Calculated properties

GGA-PBEsol predicts that a (001) thin film of Mn4Al3 (≈10-Å-thick layer, film plane {100} in the underlying cubic frame, outermost Al exchanged for Ga) has a work function φ of 4.04 eV. HSE06 predicts that ordered Hf0.8Zr0.2C(110) (I4/m) (t_film = 20.7 Å) (remark: doubtful: it includes the strain energy of another functional's geometry) has a surface formation energy of 2.85 J/m^2. HSE06 predicts that Cr3C2 (R-3c) has a computed energy band gap of 0.00 eV. In the lab, Cr3C2 (Pnma) shows a band gap of 0 eV (metallic, no gap). r²SCAN predicts that a neutral Te-on-Pb antisite (site 2 of 3) in Pb3CdSn3Te7 (P1) (28-atom cell) (remark: doubtful: the cells may differ in a second way, such as a distortion that only some of them made, so their differences needn't come from the stated change) has a mean radial displacement of the defect's first coordination shell (positive outward) of -0.001 Å and a largest displacement of a host atom of 0.448 Å. PET-MAD-S 1.6 (machine-learned potential) gives the (11-20) surface of Ca2Cu2PAs (P-6m2) (8.1 Å film) a surface formation energy of 1.16 J/m^2. PET-OMat-S (machine-learned potential) predicts that Zr substituting for Ta in L12 TaRh3 (Pm-3m) (1 in 8) has a substitutional energy of -0.45 eV. vdW-DF-cx predicts that a neutral Fe antisite on the Ta site (Fe_{Ta}) (8-fold site) in Ta3W2Fe (P4/mmm) (supercell size: 24 atoms) has a near-Fermi-level density of states (DOS, window half-width ≈ 0.4 eV) of 0.743 states/eV per atom, a spin polarization near E_F of 23.80 %, a net magnetic moment of the simulation cell (spin only) of 3.615 μ_B and a maximum spin magnetic moment on a single atom of 1.566 μ_B. r²SCAN+D3(BJ) gives a S-for-Br substitution (S_{Br}) in a sheet of Sr2SeBr2 (site fraction 1/14) a substitutional energy of 2.80 eV. vdW-DF3-opt2 gives HfCuZn (P-62m) (remark: doubtful: it includes the strain energy of another functional's geometry) an E_form of -0.25 eV/atom. PET-OMat-S (machine-learned potential) predicts that RuAgCu2 (P3m1) has an elastic stiffness coefficient c44 of 39.75 GPa, a ν (Hill average) of 0.347, a polycrystalline longitudinal elastic wave velocity v_l of 4.747 km s⁻¹, a polycrystalline shear wave velocity of 2.298 km s⁻¹ and a Debye temperature (elastic) of 319.7 K. HSE06 predicts that BaSrPt (P3m1) (remark: doubtful) has an avg. Fermi velocity v_F of 4.481 10⁵ m/s. GGA-PBEsol predicts that a Pt-for-Ir substitution (Pt_{Ir}) (site 2 of 2) in SrIr2P2 (P3_2) (site fraction 1/18) has a computed largest energy gap near the Fermi level of 0.229 eV and a computed energy gap between occupied and unoccupied states of 0.000 eV. GGA-PBEsol predicts that Er substituting for In (11-fold site) in Ni2In3 (P-3m1) (1 in 18) has a substitutional energy of -0.17 eV. r²SCAN gives an Ag-for-Ir substitution (Ag_{Ir}) in Ti2CrIr (Fm-3m) (site fraction 1/8) (remark: doubtful: it includes the strain energy of another functional's geometry) a substitutional energy of 3.55 eV. HISS gives ordered Cd0.5Zn0.5S(010) (Pmc2_1) (t_film = 20.6 Å) a computed smallest valence-to-conduction band gap at the same k-point of 3.177 eV. LDA predicts that MnAgAl2(110) (P4/mmm) (t_film = 9.8 Å) has a net magnetization of 0.62 Bohr magnetons per atom. r²SCAN predicts that CeTiGe(100) (P4/nmm) (t_film = 4.0 Å) (remark: doubtful: the cell isn't fully relaxed) has a computed energy band gap of 0.00 eV. Measurements on bulk CeTiGe (P4/nmm) find a band gap of 0 eV (a metal, no gap). SevenNet-l3i5 (machine-learned potential) gives V8Mo4Cr (C2/m) a lowest Γ-point phonon frequency excluding acoustic modes (imaginary reported as negative) of 73.23 cm-1. HSE06 gives IrZn2Ge(0001) (P6_3/mmc) (t_film = 8.2 Å) (remark: doubtful: it includes the strain energy of another functional's geometry) a surface formation energy of 1.15 J/m^2. v2-sregTM gives V6MnCo (P4/mmm) a near-Fermi-level density of states (DOS, window half-width ≈ 0.4 eV) of 0.879 states/eV per atom. HSE12s gives BaMgCu2(11-20) (R-3m) (t_film = 4.5 Å) a work function φ of 2.94 eV. PET-OMAD-S (machine-learned potential) predicts that RuPdSb (F-43m) has a volume of 18.2 Å3/atom. r²SCAN gives Ca2CoNi3As4 (C222) a unit-cell parameter a of 5.803 Å, a lattice constant b of 5.806 Å and a unit-cell parameter c of 9.621 Å. HSE06 gives In2Al5As6Sb (R3m) (remark: doubtful) a computed largest energy gap near the Fermi level of 0.483 eV. r²SCAN predicts that Pb2SnSTe2 (P3m1) has a unit-cell parameter a of 4.448 Å. GGA-PBEsol predicts that TlCuZrSe3 (Cmcm) has a computed energy band gap of 0.19 eV. r²SCAN predicts that Sc3ZnAl2(110) (P4/mmm) (t_film = 9.3 Å) (remark: doubtful: the cells may differ in a second way, such as a distortion that only some of them made, so their differences needn't come from the stated change) has a surface formation energy of 1.40 J/m^2. r²SCAN+D3(BJ) gives a sheet of Sb2STe2 (R-3m) (1 layer) an E_form of -0.15 eV/atom. MACE-MPA-0 (machine-learned potential) predicts that Fe4CoNi3B4 (Amm2) has an incompressibility of 230 GPa. MS-B86bl gives Ba2AgZn3Sb4 (P-4m2) an E_form of -0.51 eV/atom. HSE12s predicts that RhCo(101) (I4_1/amd) (t_film = 13.0 Å) has a computed energy band gap of 0.00 eV. GGA-PBEsol predicts that Ag substituting for Pt in PtNi2Cu5 (Pbam) (1 in 4) has a near-Fermi-level density of states (DOS, window half-width ≈ 0.4 eV) of 0.812 states/eV per atom.